formula	space group	case	theory	atomic volume [Å³ per atom]	lab value
CdSnS2	P4/nmm	-	LDA	22.3	-
Pd3Pt3Si2	Pmmm	-	LDA	13.9	-
SiS2 (silicon(IV) sulfide)	Pa-3	-	PBE+D3(BJ)	15.3	SiS2 (I-42d): volume 21.34 Å³/atom (diffraction)
CsRbClI	P4mm	(001) in-plane biaxial strain of -3.6%	MACE-MPA-0 (machine-learned potential)	48.9	-
ordered Si0.5Ge0.5	P3m1	-	LDA	20.6	-
Al2InBi3	P6/mmm	-	PET-OMat-S (machine-learned potential)	28.3	-
K3NaTe2O6	P-3	-3.6% biaxial strain in the (0001) plane	r²SCAN+D4	16.9	-
Ir2Pd	I4/mmm	-1% [001] uniaxial strain	PET-OMAD-S (machine-learned potential)	14.2	-
ordered In0.625Ga0.375P	C2	-	SevenNet-l3i5 (machine-learned potential)	23.3	-
TaNbW5Mo	R3m	-1.6% biaxial strain in the (0001) plane	SevenNet-l3i5 (machine-learned potential)	16.3	-
MnPtNi6	P4/mmm	-	PET-OMat-S (machine-learned potential)	11.7	-
α-ferric fluoride	-	(0001) in-plane biaxial strain of -1.5%	PBE	13.9	unstrained FeF3 (R-3c): volume 12.98 Å³/atom (diffraction)